Simulation summary

Formula & Space group & System & Method & Calculated band gap [eV] & measured \\
\hline
MoWSe$_4$ & Pmmn & - & HSE06@PBE & 1.3 & Mo0.5W0.5Se2 (monolayer, P63/mmc): optical gap 1.57 eV (monolayer, 300 K, photoluminescence) \\
rock-salt LiI & - & - & r2SCAN+D3(BJ) & 5.0 & band gap 6.0 eV \\
AuAlSe2 & Pmn21 & sheet, 3 layers & HSE06@PBE & 1.1 & - \\
TiCs$_2$BrI$_4$Cl & Cm & - & DFT-LDA & 0.5 & - \\
InP & - & - & HSE & 1.3 & band gap 1.34 eV (zincblende, 298 K, direct) \\
Sn$_2$S$_3$Se & - & freestanding sheet & HSE & 1.7 & - \\
Sn$_2$W(0001) surface & P6$_2$22 & 5.0 Å thin film & HSEsol & 0.0 & - \\
Os$_2$ThSi$_2$(100) surface & I4/mmm & 8.4 Å thin film & rVV10 & 0.0 & - \\